1. (010) AsIn₅N₂Sb₂ surface (space group Cm), 8.0 Å thin film: N12 conduction band minimum below the vacuum level 4.0 eV
2. BeCd₄Se₅ (space group I-4): PET-OMAD-S+D3(BJ) (machine-learned potential) elastic tensor component C44 26.34 GPa, ν (Hill average) 0.358, polycrystalline P-wave velocity 3.828 km s⁻¹, speed of sound (shear waves, polycrystal) 1.799 km s⁻¹, θD from elastic constants 207.4 K
3. MgCd4Se5 (space group I-4), Sb substituting for Se (next to 4 Cd), 1 in 15: LDA (remark: doubtful: the moment doesn't fit the electron count, so bands are partly filled on this k-mesh) total magnetic moment per cell 0.642 Bohr magnetons, maximum site-projected spin moment 0.123 Bohr magnetons
4. BCuS₂ (space group I-42d), substitutional Zr on the Cu site, sublattice concentration 1/10: LDA (remark: doubtful: it includes the strain energy of another functional's geometry) energy of substitution 2.2 eV
5. (110) C₅HfNbTi₃ surface (space group I4mm), 8.8 Å thin film: mBEEF WF 4.1 eV
6. Ba2Zn (space group I4/mmm), (110) surface, 11.5 Å film: HSE06 (remark: doubtful: it includes the strain energy of another functional's geometry) surface energy 0.4 J m⁻²
7. AuMg₂Y (space group F-43m), neutral Mg on the Y site, periodic cell with 32 atoms: r2SCAN near-Fermi-level density of states (DOS, window half-width ≈ 0.4 eV) 0.470 states/eV per atom
8. Ir2PdGa3 (space group P4/mmm): PBEsol bulk modulus B 208 GPa
9. CaTi2IrO8 (space group Cmmm): r2SCAN near-Fermi-level density of states (DOS, window half-width ≈ 0.4 eV) 0.407 states/eV per atom
10. AlGaN₄Sc₂ (space group Cm): r²SCAN+D3(BJ)-ATM calculated width of the largest electronic gap close to EF 2.677 eV, calculated occupied-unoccupied gap 2.677 eV
11. Mo₉NiSi₆ (space group C2), neutral Mo-site vacancy (15-fold site), 32-atom supercell, referenced to the pure elements: HSE06 (remark: doubtful: it includes the strain energy of another functional's geometry) E_form 2.2 eV
12. (001) CrLa₂O₆ surface (space group C2/c), 4.0 Å thin film: GW (G₀W₀@PBEsol) calculated energy gap 6.0 eV [experiment: bulk CrLa2O6 (C2/c): band gap = 2.39 eV (powder, diffuse reflectance absorption edge)]
13. D022 Al₃V: PBEsol+SOC near-Fermi-level density of states (DOS, window half-width ≈ 0.4 eV) 0.299 states/eV per atom
14. Hf₃N₆Sc₂Y (space group C2/m): r2SCAN minimum nearest-neighbour distance 2.204 Å
15. HfN₇Nb₂Zr₄ (space group Cm), neutral N-site vacancy (site 4 of 7), 42-atom supercell, referenced to the pure elements: HSE06 (remark: doubtful: it includes the strain energy of another functional's geometry) E_form 2.1 eV
16. TiV₂, (110) thin film, ca. 9 Å thick, outermost titanium exchanged for hafnium: PBEsol near-Fermi-level density of states (DOS, window half-width ≈ 0.2 eV) 1.547 states/eV per atom